Simulation summary

PBEsol predicts that the (010) surface of CrTiHfN3 in Imm2 (6.5 Å film) has an average DOS within approximately ±0.2 eV of the Fermi level of 0.352 states/eV per atom, a degree of spin polarisation around E$_F$ of 5.93 % and a largest atomic spin magnetic moment of 2.559 μB.

PBEsol gives B1 LaTe an average DOS within approximately ±0.2 eV of the Fermi level of 0.672 states/eV per atom and an average band velocity magnitude at E$_F$ of 6.647 10⁵ m/s.

PBEsol gives In$_2$NP in R3m an average DOS within approximately ±0.2 eV of the Fermi level of 0.128 states/eV per atom.

PBE predicts that the (0 0 1) surface of bcc Fe (thickness t = 12.7 Å) has an average DOS within approximately ±0.2 eV of the Fermi level of 1.152 states/eV per atom, a degree of spin polarisation around E$_F$ of -1.25 % and a largest atomic spin magnetic moment of 2.916 μB.

PBEsol predicts that the (0 1 0) surface of Fe$_3$Co$_2$ in Fmmm (thickness t = 5.9 Å) (remark: doubtful) has an average DOS within approximately ±0.2 eV of the Fermi level of 1.040 states/eV per atom.

r2SCAN+rVV10 predicts that the (0 1 0) surface of TiSi in Cmmm (thickness t = 4.2 Å) has an average DOS within approximately ±0.2 eV of the Fermi level of 0.408 states/eV per atom.

PBE predicts that the (1 1 1) surface of Pt (thickness t = 11.5 Å) has an average DOS within approximately ±0.2 eV of the Fermi level of 2.070 states/eV per atom.

PBEsol predicts that TaMoN2 in P-3m1 has an average DOS within approximately ±0.2 eV of the Fermi level of 0.382 states/eV per atom and an average band velocity magnitude at E$_F$ of 6.304 10⁵ m/s.

LDA (VWN) predicts that the (001) surface of MnCu5 in P2/m (19.0 Å film) has an average DOS within approximately ±0.2 eV of the Fermi level of 0.473 states/eV per atom, a degree of spin polarisation around E$_F$ of -30.31 % and a largest atomic spin magnetic moment of 3.288 μB.

r2SCAN+rVV10 gives a nanosheet of 1T-TiSe$_2$ in P-3m1 (1 ML) an average DOS within approximately ±0.2 eV of the Fermi level of 0.250 states/eV per atom.

LDA predicts that the (1 1 0) surface of Heusler Ru$_2$TiSn (thickness t = 4.4 Å) (remark: doubtful) has an average DOS within approximately ±0.2 eV of the Fermi level of 0.901 states/eV per atom.

AM05 predicts that the (10-10) surface of NiAs-type CrSb (thickness t = 6.7 Å) has an average DOS within approximately ±0.2 eV of the Fermi level of 0.667 states/eV per atom, a degree of spin polarisation around E$_F$ of 43.53 % and a largest atomic spin magnetic moment of 3.058 μB.

r²SCAN gives the (0 1 0) surface of IrNiGe$_2$ in P2$_1$/m (thickness t = 5.4 Å) an average DOS within approximately ±0.2 eV of the Fermi level of 0.442 states/eV per atom.

optB88-vdW predicts that the (001) surface of pyrite-type SiP2 in Pa-3 (11.4 Å film) has an average DOS within approximately ±0.2 eV of the Fermi level of 0.080 states/eV per atom.

optB88-vdW gives the (1 1 0) surface of B2 FeRh (thickness t = 8.5 Å) an average DOS within approximately ±0.2 eV of the Fermi level of 0.836 states/eV per atom, a degree of spin polarisation around E$_F$ of -65.58 % and a largest atomic spin magnetic moment of 3.280 μB.

PBEsol predicts that the (0 1 0) surface of NbMo$_5$ in Cmmm (thickness t = 20.0 Å) has an average DOS within approximately ±0.2 eV of the Fermi level of 0.649 states/eV per atom.

PBEsol predicts that Co in Fm-3m has an average DOS within approximately ±0.2 eV of the Fermi level of 1.142 states/eV per atom, an average band velocity magnitude at E$_F$ of 3.741 10⁵ m/s, a degree of spin polarisation around E$_F$ of -73.82 % and a largest atomic spin magnetic moment of 1.612 μB. In the lab, Co (cubic close-packed (fcc), nanocrystalline, Fm-3m) shows an ordered moment of 1.8 μB (film, 21.6 nm, for Co, 300 K, SQUID magnetometry).

WC predicts that RuNiAl$_2$ in P4/mmm has an average DOS within approximately ±0.2 eV of the Fermi level of 0.350 states/eV per atom and an average band velocity magnitude at E$_F$ of 5.335 10⁵ m/s.

RPBE predicts that the (010) surface of Pt2GeSi in P21/m (7.4 Å film) has an average DOS within approximately ±0.2 eV of the Fermi level of 0.384 states/eV per atom.

PBEsol gives the (001) surface of WGeSi in C2/m (18.1 Å film) an average DOS within approximately ±0.2 eV of the Fermi level of 0.363 states/eV per atom.

PBE gives the (11-20) surface of alpha-Hf (thickness t = 9.6 Å) (remark: doubtful) an average DOS within approximately ±0.2 eV of the Fermi level of 0.770 states/eV per atom.

r²SCAN predicts that the (1 1 1) surface of fcc Ru (thickness t = 6.5 Å) has an average DOS within approximately ±0.2 eV of the Fermi level of 0.929 states/eV per atom.

r²SCAN predicts that 3R-CaSi$_2$ in R-3m has an average DOS within approximately ±0.2 eV of the Fermi level of 0.235 states/eV per atom and an average band velocity magnitude at E$_F$ of 3.896 10⁵ m/s.

r2SCAN+rVV10 gives the (11-20) surface of LaI in P63/mmc (6.0 Å film) an average DOS within approximately ±0.2 eV of the Fermi level of 1.052 states/eV per atom.